First-principles data

YOI (P4/nmm) by PBE+D3(BJ) → atomic volume 23.2 Å3/atom
Ga2TeSe (P-6m2), neutral Se interstitial, 32-atom cell by HSE06@PBE → calculated maximum gap around the Fermi energy 0.921 eV, calculated HOMO-LUMO gap 0.921 eV; vs lab value: GaTe0.5Se0.5 (alloy, monoclinic, C2/m): band gap = 1.8 eV (nanostructure, photoluminescence)
ZnInAlO4 (R3m), neutral Zn vacancy, 49-atom cell, from the pure elements by PBE → E_form 5.85 eV
AlB₂N₃(010) slab (Cc), 4.0 Å film by r2SCAN → γ_surf 2.68 J/m2
marcasite-type RuP2 (Pnnm), Co substituting for Ru, 1 in 8 by PBE (remark: doubtful: the moment doesn't fit the electron count, so bands are partly filled on this k-mesh) → total magnetization of the cell 0.852 μ_B, largest single-site spin moment (m_max) 0.544 μ_B
4H-SiC, V_C× (site 1 of 2), 32-atom cell by r2SCAN+rVV10 → calculated maximum gap around the Fermi energy 1.008 eV, calculated HOMO-LUMO gap 0.015 eV; vs lab value: undoped SiC (4H, P63mc): band gap = 3.1 eV (298 K)
ordered Sc₀.₅Al₀.₅N (P3m1), S_N (site 3 of 6), 1 in 18 by revPBE → total magnetization of the cell 1 μ_B, largest single-site spin moment (m_max) 0.144 μ_B
InAlO3 (R32) by MACE-MPA-0 (machine-learned potential) → elastic tensor component C44 79.94 GPa, polycrystalline Poisson's ratio ν (Hill average) 0.299, polycrystalline longitudinal sound velocity 7.199 km s⁻¹, polycrystalline transverse sound velocity 3.855 km s⁻¹, Debye temperature from elastic constants 579.1 K